Benchmark for K6Co2O5 (P42/mnm)

Volume: calculated: r2SCAN+U 19.64 Å³/atom; r2SCAN+rVV10 19.12 Å³/atom; PBE+U 20.38 Å³/atom | measured: 19.91 Å³/atom (293 K, diffraction)
Lattice constant c: calculated: PBE+U 11.99 Å | measured: 11.844 Å (293 K, diffraction)
Lattice constant a: calculated: PBE+U 6.647 Å | measured: 6.612 Å (293 K, diffraction)